Simulation summary

PET-MAD-S 1.6 (machine-learned potential) run on AlB4Sb5 (R3m) finished: G_VRH = 56.84 GPa, Young's modulus (Voigt–Reuss–Hill average) = 139.5 GPa, C11 = 160.0 GPa, C12 = 37.42 GPa, C13 = 43.54 GPa, C33 = 202.1 GPa
RPBE run on K2TaNbO6 (R3m) finished: formation energy = -2.53 eV atom⁻¹
PBEsol run on SnSi7Ge8 (Pm) finished: computed band gap = 0.17 eV
PBE run on Fe20Zn2AlC6 (Fm-3m) finished: largest local magnetic moment (spin contribution) = 2.170 μB
PBEsol run on HfGe2SiO8 (C2/m) finished: mean atomic volume = 9.8 Å³/atom
TPSS run on CoNi2Si6 (P-3m1) finished: density of states N(E) averaged over approximately E_F ± 0.2 eV = 0.194 states/eV per atom
PET-OMat-S (machine-learned potential) run on TiAgAl2 (R3m) finished: mean atomic volume = 16.8 Å³/atom
r2SCAN run on Au2CuInSn4 (P2/m) finished: shortest In–X distance (X in the first shell) = 2.753 angstrom, longest center-to-vertex distance in the In coordination polyhedron = 3.201 angstrom
RPBE run on HfNbV2O8 (P2) finished: mean atomic volume = 12.8 Å³/atom
LDA run on zinc-blende InP (F-43m) finished: computed lowest direct band-gap energy E_dir = 0.605 eV; vs measured: band gap 1.35 eV (300 K)
LDA run on WMo3Te8 (Pmm2) (remark: doubtful) finished: CBM effective mass = 0.51 m_e
SevenNet-l3i5 (machine-learned potential) run on La2TiNiS6 (Fm-3m) finished: mean atomic volume = 20.3 Å³/atom
PBE run on W (Im-3m) finished: C44 = 147.4 GPa, Poisson's ratio from the Hill-averaged bulk and shear moduli = 0.286, v_L (polycrystal) = 5.173 km/s, polycrystalline transverse sound velocity = 2.831 km/s, Debye temperature (elastic) = 372.9 K; vs measured: C44 160.6 GPa (bcc, 298 K), Poisson's ratio 0.28 (bulk), longitudinal speed of sound 5180 m/s, or 5.18 km/s (298 K, annealed), transverse speed of sound 2963 m/s (isotropic, derived from tabulated elastic moduli), Debye temperature 310 K (approximate value)
PBE run on CuInW2O8 (P2), -2% uniaxial strain along [001] (remark: doubtful) finished: m_h* (harmonic average over directions) = 3.147 m_e
PBE run on Li8TiO6 (R-3) finished: mean atomic volume = 8.4 Å³/atom
r2SCAN run on wurtzite CdTe (P63mc) finished: m_h* (harmonic average over directions) = 0.245 m_e, G_VRH = 14.06 GPa, Young's modulus (Voigt–Reuss–Hill average) = 37.82 GPa, C11 = 60.25 GPa, C12 = 33.35 GPa; vs measured: CdTe (F-43m): hole mass 0.72 mₑ (of the heavy hole), shear modulus 14.2 GPa, Young's modulus 38.4 GPa
PW91 run on CoBrCl, nanosheet, +1.5% equibiaxial in-plane strain finished: largest local magnetic moment (spin contribution) = 2.478 μB, E_strained − E_unstrained = 2.028 meV per atom, mean normal membrane stress (tension positive) = 0.688 N/m
PBE run on montroydite (HgO) (remark: doubtful) finished: CBM effective mass = 1.30 m_e
optB88-vdW run on InGaSe2 (P6_3mc) finished: mean atomic volume = 28.3 Å³/atom
vdW-DF-cx run on PbZnSSe (R3m) finished: bulk modulus B = 71 GPa
PW91 run on Sn2Ge3SiN8 (Cm) (remark: doubtful: it includes the strain energy of another functional's geometry) finished: formation energy = -0.05 eV atom⁻¹
LDA run on Sr2MoVO6 (P4/mmm) finished: formation energy = -3.02 eV atom⁻¹
MACE-MPA-0 (machine-learned potential) run on TiNbO4 (Cmmm), +2.25% shear strain between [001] and [010] finished: E_strained − E_unstrained = 1.515 meV per atom, shear stress component = 1.874 GPa
r2SCAN run on In5AlN6 (P31m) finished: mean atomic volume = 14.6 Å³/atom
PBE run on Cr3Fe2Si3 (Ibam) finished: largest local magnetic moment (spin contribution) = 1.350 μB
PBEsol run on AlGa5As6 (P31m) finished: m_h* (harmonic average over directions) = 0.113 m_e
r2SCAN run on TiMo2S6, nanosheet finished: density of states N(E) averaged over approximately E_F ± 0.2 eV = 0.198 states/eV per atom
r2SCAN run on GaVS4 (Cmmm), at 10 GPa finished: density of states N(E) averaged over approximately E_F ± 0.2 eV = 0.323 states/eV per atom
PBEsol+D3(BJ)-ATM run on In2GaAlO6 (P-6m2) finished: Debye temperature (elastic) = 545.1 K
PBEsol run on gamma-TiAl (P4/mmm), under uniaxial strain of +1% in the [100] direction finished: min. optical phonon freq. at Γ (imag. as negative) = 271.1 cm⁻¹
PBEsol run on BaSb2O6 (P-31m) finished: min. optical phonon freq. at Γ (imag. as negative) = 92.77 cm⁻¹
PBE run on CaTiMoO6 (P312), under uniaxial strain of +2% in the [0001] direction finished: mean atomic volume = 13.2 Å³/atom